## trigonal MoLi2F6 (P312), -1% (0001) biaxial strain
OFR2 results
volume: 11 Å3/atom
experiment: unstrained MoLi2F6 (P42/mnm): volume = 11.21 Å³/atom (diffraction)

## cubic SnSrS3 (Pm-3m)
r²SCAN results
volume: 25 Å3/atom

## orthorhombic ordered K2Na0.25Li0.75P (Imm2)
PET-MAD-S 1.6 (machine-learned potential) results
ΔHf: -0.4 eV atom⁻¹

## tetragonal Ru5Nb3Ti2 (P4/mmm)
PET-MAD-S 1.6 (machine-learned potential) results
elastic stiffness constant C44: 67.23 GPa
Hill-averaged Poisson ratio: 0.328
vL (polycrystal): 5.341 km s⁻¹
polycrystalline transverse sound velocity: 2.705 km s⁻¹
Debye temperature derived from elastic moduli: 362.4 K

## tetragonal ordered Mg0.5Cd0.5O (P4/mmm)
rSCAN results
remark: doubtful: it includes the strain energy of another functional's geometry
ΔHf: -2.0 eV atom⁻¹

## tetragonal V5NbC4 (P4/m)
SCAN results
calculated band gap: 0.0 eV

## CsSr2BiO5 (Immm)
HSE results
effective mass of electrons: 0.52 m_e

## tetragonal PbGe3 (P-4m2), +1% equibiaxial strain in (110), other strain components zero
MGGAC results
DOS within ~0.2 eV of EF: 0.024 states/eV per atom

## Cu3AsSeS3 (Amm2)
GGA-PBEsol results
ΔHf: -0.2 eV atom⁻¹

## AsSeF (P63mc)
GGA-PBEsol results
minimum optical phonon frequency ω_min at the Γ point (imaginary modes negative): 16.68 cm⁻¹
mean electronic dielectric constant ε∞: 8.536
long-wavelength index of refraction (isotropic average): 2.922

## triclinic C8H12N4 (P-1), at 1 GPa
r2SCAN+D3(BJ) results
remark: without LO-TO splitting
highest phonon wavenumber at q = 0 (without LO–TO splitting): 3175 cm⁻¹

## monoclinic SnCaCl4 (C2/m), at the lattice parameters of CaSnBr4
rev-vdW-DF2 results
effective mass of electrons: 1.03 m_e

## infinite-layer NiLaO2, +0.8% [001] uniaxial strain
HSE results
DOS within ~0.2 eV of EF: 0.064 states/eV per atom
spin polarization around the Fermi energy: 72.03 %
maximum spin magnetic moment on a single atom: 1.023 μB
strain energy per atom: 0.663 meV atom⁻¹
longitudinal stress in uniaxial tension (+) or compression (−): 1.934 GPa

## monoclinic Sr4PBr5 (C2/m)
BLYP results
calculated lowest direct bandgap: 2.402 eV

## fergusonite NbDyO4
HISS results
calculated band gap: 6.0 eV
experiment: band gap = 4.9 eV (monoclinic fergusonite, powder, 300 K, diffuse reflectance)

## tetragonal RuTa, +1.5% [001] uniaxial strain
WC results
DOS within ~0.2 eV of EF: 1.016 states/eV per atom
Fermi-surface average of vF: 4.904 10⁵ m/s

## spinel Ga2ZnO4 (Fd-3m)
PBEsol+D3(BJ) results
reciprocal of the direction-averaged inverse hole effective mass: 1.628 m_e

## tetragonal Pd2B (I4/mcm)
revTPSS results
remark: doubtful: it includes the strain energy of another functional's geometry
ΔHf: -0.2 eV atom⁻¹

## magnesiocoulsonite (V2MgO4)
LAK results
remark: not the ground state
net spin moment: 0.6 μB per atom

## rhombohedral InNaO2 (R-3m), -0.8% [1-100] uniaxial strain
r2SCAN0 results
calculated band gap: 4.7 eV
experiment: unstrained InNaO2 (R-3m): band gap = 3.9 eV (powder)

## cubic Kr (Fm-3m), at 4 GPa
GW (G0W0@HSE06) results
calculated band gap: 11.5 eV
experiment: Kr (solid) at ambient pressure: band gap = 11.6 eV (direct)

## Cs2KRbS6 (Cm)
GGA-PBEsol results
static dielectric constant: 7

## Ni5Cu2Au2 (Immm), +2% biaxial strain in the (001) plane, other dimensions held
GGA-PBEsol results
net spin moment: 0.2 μB per atom

## Na2SO4-III
MACE-MPA-0 (machine-learned potential) results
ΔHf: -2.0 eV atom⁻¹
experiment: formation enthalpy = -330.9 kcal/mol (III, 298 K)

## Hf3Pt2NiAl3 (P-62m), +1.6% uniaxial strain along [0001]
DFT-LDA results
volume: 16 Å3/atom

## trigonal Mo2WS2Te4 (P3m1), +1% [11-20] uniaxial strain
rev-vdW-DF2 results
volume: 23 Å3/atom

## C4H10Se (P21)
rVV10 results
volume: 9 Å3/atom

## NaCl-type NpSb
MACE-MPA-0 (machine-learned potential) results
Voigt–Reuss–Hill shear modulus: 33.70 GPa
aggregate Young's modulus Y (VRH): 84.43 GPa
elastic stiffness constant C11: 164.9 GPa
elastic stiffness constant C12: 2.95 GPa
elastic stiffness constant C44: 16.97 GPa
Hill-averaged Poisson ratio: 0.253

## orthorhombic Al2CoSO8 (Cmmm)
HSE12s results
maximum spin magnetic moment on a single atom: 1.122 μB

## Y4SeTe5 (C2/m)
HISS results
remark: doubtful
calculated band gap: 0.6 eV

## H4NI phase III
optB88-vdW results
volume: 14 Å3/atom

## MnCoHfSi2 (I-4m2)
r²SCAN results
ΔHf: -0.5 eV atom⁻¹